Computed values

When CdK₆O₄ [P6₃mc] is calculated with r2SCAN, the C11 is 62.2 GPa, the C12 is 31.0 GPa, the C13 is 25.0 GPa, the C33 is 64.3 GPa and the C44 is 17.6 GPa.

When V₂CaK₂O₇ [P1̄] is calculated with r2SCAN, the band center of the strongest IR absorption is 769 cm-1, the absolute infrared intensity of the most intense band is 1889 km/mol, the sum of IR intensities is 7949 km/mol and the highest infrared-active longitudinal optical mode frequency is 983 cm-1.

When CaZn2As2 [P-3m1] is calculated with r2SCAN, the phonon cut-off frequency ν_max is 254 cm-1, the maximum ω_LO(Γ) is 249 cm-1, the arithmetic mean of the phonon frequencies is 150 cm-1, the Debye temperature from the mean phonon frequency is 288 K, the widest gap in the phonon density of states is 0 cm-1 and the phonon zero-point energy E_ZP is 27.9 meV/atom.

When NaRb₂P [P6₃/mmc] is calculated with r2SCAN+rVV10, the mean Rb on-site force constant is 30 N/m, the mean Na on-site force constant is 28 N/m and the mean P on-site force constant is 45 N/m.

When CaSr₂P₄ [Fdd2] (temperature: 600 K) is calculated with r2SCAN+rVV10, the force from third-order IFCs as % of that from second-order IFCs at classical thermal displacements is 29, the percentage contribution of four-phonon processes to the scattering of heat-carrying phonons is 16 and the off-diagonal contribution to lattice thermal conductivity in percent is 20.

We ran r2SCAN on SnLa₂O₂S₃ [Pnma] and found that its thermal expansion coefficient along the a axis at 300 K is 10.4 ppm/°C, its coefficient of linear thermal expansion (CLTE) parallel to b at 300 K is 17.6 ppm/°C and its α_c(300 K) is 11.4 ppm/°C.

When diaboleite (Pb₂CuO₄H₄Cl₂) is calculated with r2SCAN+rVV10 (remark: without LO-TO splitting), the highest optical phonon frequency at Γ is 3627 cm-1. Measurements on Pb2CuO4H4Cl2 (P4mm) find a highest zone-centre phonon of 3525 cm⁻¹ (Raman microprobe at 633 nm).

We ran r2SCAN and r2SCAN+rVV10 on MoTe₄Br [P1̄] and found that its static relative permittivity is 18.7.

When SnLaSbO₆ [P312] is calculated with r2SCAN, the constant-volume specific heat (Cv, 298 K) is 0.359 kJ/(kg K).

We ran HSE06 + SOC on valence-band holes in YKGeS₄ [P2₁] and found that its thermopower S with 1e+18 carriers/cm³ at 600 K is 648 μV K⁻¹, its thermopower S with 1e+19 carriers/cm³ at 600 K is 450 μV K⁻¹, its thermopower S with 1e+20 carriers/cm³ at 600 K is 255 μV K⁻¹ and its thermopower S with 1e+21 carriers/cm³ at 600 K is 89 μV K⁻¹.

We ran r2SCAN+U on CrGeSbO₆ [P4₂nm] (temperature: 300 K) and found that its wavenumber below which modes carry 50% of the heat in a polycrystal with 100 nm grains is 136 cm-1 and its wavenumber below which modes carry 90% of the heat in a polycrystal with 100 nm grains is 305 cm-1.

When CsSmGeS4 [P212121] is calculated with r2SCAN, the refractive index for light polarized along the a axis is 2.215, the index of refraction for b-polarized light is 2.171 and the n (E ∥ c) is 1.975.

We ran r2SCAN+rVV10 on silicon(II) sulfide (SiS) [Cmc2₁] (temperature: 600 K) and found that its κ_L along a in a single 100 nm grain is 7.7 W/mK, its intragrain lattice thermal conductivity along b for a grain size of 100 nm is 0.43 W/mK and its lattice thermal conductivity along the c axis within a single 100 nm grain is 6.2 W/mK.

We ran r2SCAN on SnGa₄O₇ [Pmn2₁] and found that its refractive index for light polarized along the a axis is 1.903, its index of refraction for b-polarized light is 1.890 and its n (E ∥ c) is 1.852.

We ran r2SCAN+rVV10 on TaCuAg₂Te₄ [P4̄2m] and found that its root-mean-square displacement of silver along the c axis at 298 K is 0.158 Å, its u_rms of Ag perpendicular to c at 298 K is 0.146 Å, its root-mean-square displacement of copper along the c axis at 298 K is 0.115 Å, its u_rms of Cu perpendicular to c at 298 K is 0.144 Å, its root-mean-square displacement of tantalum along the c axis at 298 K is 0.099 Å and its u_rms of Ta perpendicular to c at 298 K is 0.103 Å.

When LiRhS2 [P-3m1] (at 300 K) is calculated with r2SCAN, the 50% quantile of the κ_L-weighted phonon frequency distribution is 117 cm-1 and the 90% quantile of the κ_L-weighted phonon frequency distribution is 182 cm-1.